When Tutton salt Cs₂Mg(SeO₄)₂·6H₂O is calculated with DFT-HSE06, the calculated band gap is 6.18 eV.
We ran DD-RSH-CAM with spin-orbit coupling on gamma-dicalcium germanate and found that its calculated band gap is 7.59 eV.
When B₂C₂Ca in I4/mcm is calculated with DFT-r2SCAN, the calculated band gap is 0.67 eV.
When orthorhombic magnesium germanium nitride in Pna2₁ is calculated with DFT-HSE06, the calculated band gap is 4.15 eV. As measured, MgGeN2 (Pna21) has a band gap of 4.28 eV (film, optical transmittance).
We ran r²SCAN+rVV10 on BaSrTa2O7 in Immm and found that its calculated band gap is 2.74 eV.
We ran DFT-HSE06 on CaNaO₆TaTi in Pc and found that its calculated band gap is 4.09 eV.
We ran DFT-HSE06 on Br₂CdCl₂Tl₂ in I4/mmm and found that its calculated band gap is 3.51 eV.
When SnF₂ (tin difluoride) in Fm-3m is calculated with PBE0, the calculated band gap is 5.11 eV.
We ran r²SCAN+rVV10 on ε-indium(II) selenide and found that its calculated band gap is 0.80 eV. In experiments on it, the band gap is 1.31 eV (4 K, near-band-edge photoluminescence peak).
When BiInS₂Se in Pnma is calculated with DFT-r2SCAN, the calculated band gap is 1.63 eV.
We ran DD-r²SCANH with spin-orbit coupling on CaF₅Sb in Cc and found that its calculated band gap is 8.40 eV.
When Ag2HgGeTeS3 in Cm is calculated with DFT-HSE06, the calculated band gap is 0.80 eV.